Calculated properties

Crystal	Space group	System	Method	Result	measured
hexagonal ordered InGa0.5Al0.5O3	P-6m2, hexagonal	neutral Al-on-In antisite defect, cell size N_atoms = 40	r2SCAN+D4	computed width of the largest electronic gap close to EF 2.320 eV; computed energy gap between occupied and unoccupied states 2.320 eV	-
molybdenite (moly disulfide)	P63/mmc, hexagonal	As incorporated on the S sublattice, +2% equibiaxial strain parallel to (0001), As doping level 6.25%	PBE+D3(BJ)	computed width of the largest electronic gap close to EF 0.257 eV; computed energy gap between occupied and unoccupied states 0.000 eV	-
GaAl7N8	Pm	neutral N vacancy (site 3 of 8), 32-atom cell	HSE	computed width of the largest electronic gap close to EF 3.093 eV; computed energy gap between occupied and unoccupied states 0.000 eV	-
rock-salt sodium fluoride	Fm-3m, cubic	Ag incorporated on the Na sublattice, 1 in every 16 substituted	mBJ	computed width of the largest electronic gap close to EF 6.604 eV; computed energy gap between occupied and unoccupied states 6.604 eV	undoped NaF (Fm-3m): band gap 11.5 eV
alpha-quartz silicon(IV) oxide	P3221, trigonal	-	HSE	computed width of the largest electronic gap close to EF 7.604 eV; computed energy gap between occupied and unoccupied states 7.604 eV	band gap 9.0 eV (quartz, approximate)
monoclinic GaAl5P6	Pm, monoclinic	As incorporated on the P sublattice (site 6 of 6), 1 in every 12 substituted	DFT-LDA	computed width of the largest electronic gap close to EF 1.380 eV; computed energy gap between occupied and unoccupied states 1.380 eV	-
CoF2	P42/mnm	under -1.6% of biaxial strain in the (001) plane	HSE	computed width of the largest electronic gap close to EF 4.854 eV; computed energy gap between occupied and unoccupied states 4.854 eV; maximum local spin moment 2.624 μ_B	unstrained CoF2 (rutile, P42/mnm): ordered moment 2.57 μB (powder, for Co, neutron diffraction)
monoclinic ScGa3Al2N6	Cm, monoclinic	neutral Ga vacancy (site 3 of 3), cell size N_atoms = 36	GGA-PBE	computed width of the largest electronic gap close to EF 1.873 eV; computed energy gap between occupied and unoccupied states 0.068 eV	-
NaSrIn3P4	P-43m	neutral In-on-Na antisite, 36-atom cell	PBE0	computed width of the largest electronic gap close to EF 0.751 eV; computed energy gap between occupied and unoccupied states 0.000 eV	-
MgCdS2	P3m1	-	PBE+D3(BJ)	computed width of the largest electronic gap close to EF 1.985 eV; computed energy gap between occupied and unoccupied states 1.985 eV	-
tetragonal ordered Sn0.0625Si0.4375Ge0.5	I-4m2, tetragonal	-	GGA-PBE	computed width of the largest electronic gap close to EF 0.439 eV; computed energy gap between occupied and unoccupied states 0.439 eV	-
In3GaSe3S	P3m1	neutral In-on-Se antisite (site 3 of 3), 32-atom cell	PBE+D3	computed width of the largest electronic gap close to EF 0.321 eV; computed energy gap between occupied and unoccupied states 0.000 eV	-
2H-WSSe	-	-	r2SCAN0	computed width of the largest electronic gap close to EF 2.204 eV; computed energy gap between occupied and unoccupied states 2.204 eV	WSSe (P3m1): optical gap 1.9 eV (film, 1 layer, 0 K, photoluminescence)
Hf2ZrS6	-	two-dimensional (2D) nanosheet	HSEsol	computed width of the largest electronic gap close to EF 1.885 eV; computed energy gap between occupied and unoccupied states 1.885 eV	-
monoclinic Mg5ZnS6	C2/m, monoclinic	-	HSE	computed width of the largest electronic gap close to EF 2.905 eV; computed energy gap between occupied and unoccupied states 2.905 eV	-
trigonal ordered Mo0.5W0.5Se2	P-3m1, trigonal	neutral Se vacancy (site 2 of 4), cell size N_atoms = 36	PBE+D3(BJ)	computed width of the largest electronic gap close to EF 0.698 eV; computed energy gap between occupied and unoccupied states 0.698 eV	Mo0.5W0.5Se2 (monolayer, P63/mmc): optical gap 1.65 eV (monolayer, 12 K, photoluminescence)